DFT results

DFT (PBE) run on tetragonal ordered ZnS0.2Te0.8 [I4/mmm, no. 139] finished: mean NN distance = 2.660 angstrom, unit cell dimension a = 3.910 angstrom, mean bond length between the Zn site and its 6 nearest neighbours = 2.882 angstrom
PET-OMAD-S (machine-learned potential) run on trigonal ordered In0.5Ga0.5As [P3m1, no. 156] (remark: without LO-TO splitting) finished: ω_max(Γ) = 235 cm-1
HSE06@PBE run on trigonal ordered WSe0.5Te1.5 [P3m1, no. 156], -3% strain applied along the [1-100] axis finished: calculated energy gap = 1.1 eV
PET-MAD-S 1.6 (machine-learned potential) run on Sr6SiN2S [P4/mmm] finished: elastic stiffness c44 = 20.99 GPa
PBE+D3(BJ) run on PbBrI, sheet finished: effective mass of electrons = 0.31 m0
DFT (PBEsol) run on rutile GeO2, at a pressure of 12 GPa finished: static dielectric constant κ = 12; vs measured: GeO2 (P42/mnm) at ambient pressure: static permittivity = 14.5 (single crystal, in the basal plane, infrared reflectance)
vdW-DF-cx run on rhombohedral InAlO3 [R-3c, no. 167] finished: ΔHf = -2.5 eV atom⁻¹
MACE-MPA-0 (machine-learned potential) run on L10 TiGa [P4/mmm], -2.4% uniaxial strain along [001] finished: E(ε) − E(0) = 3.151 meV per atom, uniaxial stress (tension positive) = -2.654 GPa
DFT (r2SCAN) run on zinc-blende InSb [F-43m], +1% uniaxial strain along [111], other dimensions held finished: mean NN distance = 2.846 angstrom, shortest In nearest-neighbour distance = 2.846 angstrom, longest In–X distance (X = first-shell neighbor) = 2.855 angstrom
r2SCAN+rVV10 run on MoSeTe, sheet, in-plane εxx = εyy = +3% finished: electron work function = 4.9 eV
PBE0@PBE run on vacancy-ordered double perovskite Rb2TeCl6, biaxial ε∥ = -3.6%, (001) plane finished: calculated minimum direct energy gap = 4.293 eV
r2SCAN+D3(BJ) run on trigonal AuCdSn2 [P-3m1, no. 164] (remark: doubtful: it includes the strain energy of another functional's geometry) finished: relative energy vs. the P-6m2 ordering with 50% heteroatomic pairs = -53.86 meV per atom